Computed values

| Compound | Symmetry | Case | measured | Method | Remark | Result |
|---|---|---|---|---|---|---|
| MgSO4 | Pmn21 | - | MgSO4 (Pnma): volume = 11.39 Å³/atom (300 K, diffraction) | GGA-PBEsol | - | V/N 10.8 Å^3/atom |
| GeSiO4 | Cmmm | - | - | r2SCAN+D3(BJ) | - | average high-frequency dielectric constant 3.593; static refractive index n(0) averaged over directions 1.895 |
| Cd3SeC3 | P-6m2 | on the lattice of Ca3SeC3 | - | HISS | - | near-Fermi-level density of states (DOS, window half-width ≈ 0.2 eV) 0.258 states/eV per atom |
| Mg2Hf3Cu | P4/mmm | - | - | MS-PBEl | - | near-Fermi-level density of states (DOS, window half-width ≈ 0.2 eV) 1.081 states/eV per atom |
| NaLi3Te2 | P-4m2 | - | - | r2SCAN+D3(BJ) | - | calculated E_gap 3.04 eV |
| wurtzite AlN | P63mc | (11-20) biaxial strain, ε = -2.4% | - | r2SCAN meta-GGA | - | strain energy per atom 16.29 meV atom⁻¹; ⟨σ∥⟩ (tension positive) -10.16 GPa |
| MnSnN2 | I-42d | - | - | HSE06 hybrid DFT | not the ground state | formation energy per atom -0.06 eV per atom |
| Pd4CuIn | P3m1 | cell parameters taken from Ag4CuIn | - | GGA-PBEsol | - | calculated E_gap 0.00 eV |
| In3Sn | Pm-3m | - | - | r2SCAN meta-GGA | - | lattice constant a 4.759 Å; ρ_calc 7.135 g/cm³; average nearest-neighbor distance 3.365 Å |
| TiFeO3 | Amm2 | - | - | BLYP | - | total magnetic moment per atom 0.80 Bohr magnetons per atom |
| Sr6SeTe5 | C2/m | - | - | PET-OMAD-S (machine-learned potential) | without LO-TO splitting | highest Γ-point phonon frequency 150 cm-1 |
| wolframite-type ScTaO4 | P2/c | uniaxial strain ε = +2% along [100] | - | GGA-PBEsol | - | strain energy per atom 2.296 meV atom⁻¹; axial stress under uniaxial loading (tensile positive) 3.268 GPa |
| HfAu5Al | P4/mmm | cell parameters taken from HfPt5Al | - | HSE12s | - | calculated E_gap 0.00 eV |
| Mo4Al3 | I4/mmm | - | - | HSE12s | - | near-Fermi-level density of states (DOS, window half-width ≈ 0.2 eV) 0.486 states/eV per atom |
| Co4ZrTaSi4 | Cmmm | (001) biaxial strain, ε = +1.6% | - | HSE06 hybrid DFT | - | V/N 13.0 Å^3/atom |
| Y3LuO8 | Cm | - | - | GGA-PBEsol | - | V/N 12.5 Å^3/atom |
| Rb2HgO2 | I4/mmm | (110) biaxial strain, ε = -3% | - | GGA-PBEsol | without LO-TO splitting | highest Γ-point phonon frequency 639 cm-1 |
| LaSbO4 | I41/a | - | - | r2SCAN meta-GGA | - | formation energy per atom -2.53 eV per atom |
| Al2AsSb | C222 | - | - | PET-OMat-S (machine-learned potential) | - | formation energy per atom -0.30 eV per atom |
| BaMn2Bi2 | I4/mmm | at 1.5 GPa | - | r2SCAN meta-GGA | - | total magnetic moment per atom 0.00 Bohr magnetons per atom |
| Mg2Sc6O | Fm-3m | - | - | GGA-PBEsol | - | lowest optical phonon frequency at Γ (imaginary shown as negative) 60.63 cm-1 |
| VRu3 | Pmm2 | - | - | HSE06 hybrid DFT | - | near-Fermi-level density of states (DOS, window half-width ≈ 0.2 eV) 0.691 states/eV per atom; average vF 4.239 10⁵ m/s |
| SrLa | P-6m2 | - | - | GGA-PBEsol | - | formation energy per atom 0.17 eV per atom |
| Sr2YScNi4Zn2 | C222 | - | - | GGA-PBEsol | without LO-TO splitting | highest Γ-point phonon frequency 220 cm-1 |